crystal & space group & case & method & result & experiment \\
\hline
Ta$_{2}$NbSiB & Cmmm & - & PBE & ρ$_{calc}$ 11.43 g/cm3; energy relative to the most stable decomposition products 89 meV/atom; cohesive energy per atom 7.43 eV per atom; N(E$_{F}$) 0.33 per eV per atom & - \\
NH4VCl3 & P-43m & - & r2SCAN+rVV10 & cell volume per atom 13.4 Å³/atom & - \\
LaNiH$_{7}$ & P6$_{3}$/mmc & - & r2SCAN & ρ$_{calc}$ 4.80 g/cm3; energy relative to the most stable decomposition products 95 meV/atom; cohesive energy per atom 3.06 eV per atom & - \\
beta-NaFeO$_{2}$ & - & transition: Néel & r2SCAN fit to orders, Monte Carlo & Néel point from a spin-model fit to magnetic orders 1028 K & Néel temperature = 723 K (β, weak ferromagnetism sets in at same temperature) \\
HfIrPd2 & P4/mmm & (111) surface & r2SCAN & surface energy γ 2.12 J/m^2 & - \\
MgMnO$_{2}$ & C2/c & - & r2SCAN+U & largest altermagnetic band splitting 0.20 eV; average altermagnetic spin splitting 0.049 eV; altermagnetic (AM) stabilisation energy ΔE = min(E$_{non}$-AM) − min(E$_{AM}$) 0.0 meV per magnetic atom & - \\
EuCuAs & P63/mmc & - & r2SCAN & magnetization M 2.33 Bohr magnetons per atom & saturation moment per atom = 2.347 μB (hexagonal BeZrSi-type, single crystal, in a saturating field, 2 K, magnetometry) \\
ordered Sr$_{0.75}$Ca$_{0.25}$S & R$\bar{3}$m & - & r2SCAN+rVV10 & ΔE$_{f}$ -2.48 eV per atom & - \\